Simulation summary

Calculations on Co₂TaP₂ (P3̄m1, No. 164) (in the unit cell of ZrCo₂P₂) with DFT (r2SCAN) yield an average distance from each atom to its closest neighbor of 2.274 angstrom and an average of the 6 shortest interatomic distances from the Ta site of 2.645 angstrom.

With hybrid DFT (HSE06), we obtain for HfScTa4 (F-43m) a cell volume per atom of 20 Å³ per atom.

Calculations on Cd₄Hg₂SeTe₅ (P3m1, No. 156) with SOGGA yield a cell volume per atom of 33 Å³ per atom.

With hybrid DFT (HSE06), we obtain for Mo2NiSi2 (P4/mbm) a lowest ω_opt(Γ) (< 0 if imaginary) of 142.7 cm⁻¹.

Calculations on C7Ge4Si (P3m1) with DFT-PBEsol yield a cell volume per atom of 11 Å³ per atom.

With vdW-DF2, we obtain for InGeTe2 (R-3m) a lowest ω_opt(Γ) (< 0 if imaginary) of -40.29 cm⁻¹.

With N12, we obtain for SiC₃O₈ (C2, No. 5) a calculated bandgap energy of 7.4 eV.

Calculations on MgPdGa (I4mm) with DFT (r2SCAN) yield an E_form of -0.6 eV atom⁻¹.

Calculations on Fe₃MoSi₂ (P4/mmm, No. 123) with PET-OMat-S (machine-learned potential) yield a cell volume per atom of 11 Å³ per atom.

With DFT-PBEsol, we obtain for TlLaSe₂ (R3̄m, No. 166) an average electron effective mass of 1.09 m_0.

Calculations on ordered In₀.₂₅Ga₀.₇₅N (Pmm2, No. 25) with TASK yield a calculated bandgap energy of 1.8 eV. As measured, In0.25Ga0.75N (alloy, P63mc) has a band gap of 2.55 eV (film, 105 nm, 295 K, optical transmission).

With DFT-PBEsol, we obtain for CuPd₂Zn (Fm3̄m, No. 225) (in the unit cell of MgPd₂Cu) a lowest ω_opt(Γ) (< 0 if imaginary) of 139.6 cm⁻¹.

Calculations on Al₇P₂AsSb₄ (R3m, No. 160) with vdW-DF-C09 (remark: doubtful: it includes the strain energy of another functional's geometry) yield an E_form of -0.3 eV atom⁻¹.

With DFT-PBEsol, we obtain for PdNb (Pmma, No. 51) a cell volume per atom of 16 Å³ per atom.

Calculations on CdIn2GeN4 (I-42m) with DFT (r2SCAN) yield a calculated minimum direct band gap of 0.448 eV.

Calculations on CoRuZrSc (P4mm, No. 99) with hybrid DFT (HSE06) yield a lowest ω_opt(Γ) (< 0 if imaginary) of 130.0 cm⁻¹.

Calculations on TlCdRbCl₆ (P312, No. 149) with DFT (LDA) (remark: doubtful: it relaxed to a cell whose proportions differ from the given one's by over 8%) yield a hole effective mass (harmonic mean over directions) of 6.051 m_0, a GH of 5.87 GPa, a VRH Young's modulus of 15.75 GPa, an elastic stiffness coefficient c11 of 40.86 GPa and an elastic stiffness coefficient c12 of 25.36 GPa.

With DFT-PBEsol, we obtain for Fe₂LaSrO₆ (Fm3̄m, No. 225) a net spin moment of 0.6 μ_B/atom.

Calculations on Sr2TeF2 (I4/mmm) with DFT (r2SCAN) yield a cell volume per atom of 23 Å³ per atom.

Calculations on AuMoZr₂ (Fm3̄m, No. 225) ((001) biaxial strain, ε∥ = +3%, ε⊥ = 0) with hybrid DFT (HSE06) yield a calculated bandgap energy of 0.0 eV.

With DFT-PBEsol, we obtain for Ca2Zn2SiGe (P-6m2) (remark: without LO-TO splitting) a highest Γ-point phonon frequency of 312 cm⁻¹.

Calculations on CoScHf (Ima2, No. 46) with r2SCAN+SOC yield a cell volume per atom of 18 Å³ per atom.

With DFT-PBEsol, we obtain for gray tin (tin) (biaxial ε∥ = +1.2%, (001) plane) a density of states N(E) averaged over approximately EF ± 0.2 eV of 0.078 states/eV per atom, a strain energy of 1.422 meV/atom and a direction-averaged in-plane stress σip (positive for tension) of 0.683 GPa.

Calculations on CuMoBa₂N (P4/mmm, No. 123) with DFT (r2SCAN) yield a density of states N(E) averaged over approximately EF ± 0.2 eV of 0.370 states/eV per atom and a DOS spin polarization near EF of 9.31 %.

Calculations on Ga₄BP₅ (I4̄, No. 82) with DFT-PBEsol yield a cell volume per atom of 18 Å³ per atom.

With DFT-PBEsol, we obtain for ordered Sr₀.₅Ca₁.₅GeO₄ (Pm, No. 6) (in the unit cell of SrCa₃Sn₂O₈) (remark: without LO-TO splitting) a highest Γ-point phonon frequency of 611 cm⁻¹.

Calculations on ZrLa₂CaO₆ (R3, No. 146) (in the unit cell of SrLa₂ZrO₆) with DFT-PBEsol yield a calculated minimum direct band gap of 4.356 eV.

Calculations on zirconium diselenide (R3̄m, No. 166) with vdW-DF3-opt1 (remark: without LO-TO splitting) yield a highest Γ-point phonon frequency of 243 cm⁻¹.

Calculations on InCuSiS₄ (I4̄, No. 82) (biaxial ε∥ = +1%, (001) plane) with revM06 yield a calculated bandgap energy of 4.4 eV.

With DFT-PBEsol, we obtain for lead hafnate (C2/m, No. 12) a highest zone-center phonon frequency of the computed cell of 629.3 cm⁻¹.

With DFT (r2SCAN), we obtain for LaPt2Al2 (I4/mmm) a calculated bandgap energy of 0.0 eV.

With DFT-PBEsol, we obtain for CoFe₂ (Fd3̄m, No. 227) (in the unit cell of Fe₂Pd) (remark: without LO-TO splitting) a highest Γ-point phonon frequency of 422 cm⁻¹.